When Hg4Cd5Se4S5 in C222 is calculated with r²SCAN+rVV10, the ΔEf is -0.51 eV atom⁻¹.
When rhombohedral Be3ScN3 in R-3 is calculated with r²SCAN, the volume per atom is 8.3 Å3/atom.
When cubic Ca2Os2O7 in Fd-3m is calculated with r²SCAN+U, the volume per atom is 12.3 Å3/atom. Measurements on Ca2Os2O7 (Imma) find a volume of 12.22 Å³/atom (diffraction).
We ran r²SCAN on trigonal LaAcO3 in P3m1 and found that its elastic shear modulus is 39 GPa and its Young's modulus is 104 GPa.
When hexagonal BaCuGe in P63/mmc is calculated with PBEsol, the ΔEf is -0.36 eV atom⁻¹.
When a neutral oxygen monovacancy in monoclinic Li2Mg3ZrO6 in C2/m (O-rich) is calculated with HSE06, the formation energy E_f is 6.94 eV.
We ran r²SCAN+rVV10 on monoclinic Ag2Ga2TeSe3 in C2 and found that its density ρ is 5.79 g/cm3, its signed distance to the hull of all other phases (positive above) is 12 meV per atom and its cohesive energy of the solid is 3.33 eV atom⁻¹.
We ran r²SCAN on rhombohedral Ba4AgTa3O12 in R-3m and found that its density ρ is 7.86 g/cm3, its signed distance to the hull of all other phases (positive above) is 23 meV per atom and its cohesive energy of the solid is 6.50 eV atom⁻¹.